First-principles data

formula  space group  case  functional  remark  result  observed
hexagonal W5Ge3  P63/mcm  -0.5% biaxial strain in the (10-10) plane  PBEsol  -  computed band gap 0.00 eV  -
orthorhombic GeSi5  Imm2  +2.4% shear strain between [100] and [001]  GFN1-xTB (tight binding)  -  computed band gap 0.35 eV  -
hexagonal Sc5CoSb3  P63/mcm  -  PBE  doubtful  net moment 0.09 μB per atom  -
α-PbO2-type tin(IV) oxide  Pbcn  +2% biaxial strain in the (010) plane  rigid-ion Morse (force field)  -  volume 12.1 Å³ per atom  unstrained SnO2 (P42/mnm): volume 11.91 Å³/atom (diffraction)
CuAu-I-type GaAs0.5Sb0.5  -  -  LDA  -  lowest optical phonon at the zone centre (negative if imaginary) 59.88 cm⁻¹  -
orthorhombic WSi2C3  Imm2  -  rSCAN  -  computed band gap 0.00 eV  -
Fe7Co  Cmmm  -  LDA  -  density of states within about 0.2 eV of the Fermi level 1.013 states/eV per atom; spin polarisation near the Fermi level 31.26 %; largest spin moment on one atom 2.271 μB  -
tetragonal FeGa2Te4  P-42m  -  PET-OMat-S (machine-learned potential)  not the ground state  energy of formation -0.18 eV per atom  -
rhombohedral Cs6OCl4  R-3c  -  PBEsol  -  energy of formation -1.79 eV per atom  -
1T-titanium(IV) selenide  -  +0.8% biaxial strain in the (0001) plane  LDA  without LO-TO splitting  top optical phonon 301 cm⁻¹  -
tetragonal InGa3Al2P6  P-4m2  -2% biaxial strain in the (110) plane  PBEsol  doubtful  static permittivity 12.2  -
tetragonal CaTiO2S  P4/mmm  -  r²SCAN  -  density 3.420 g/cm³; mean distance to the nearest neighbour 2.202 Å; lattice constant a 3.872 Å; lattice constant c 4.922 Å; mean distance from the Ca site to its 4 nearest neighbours 2.738 Å  -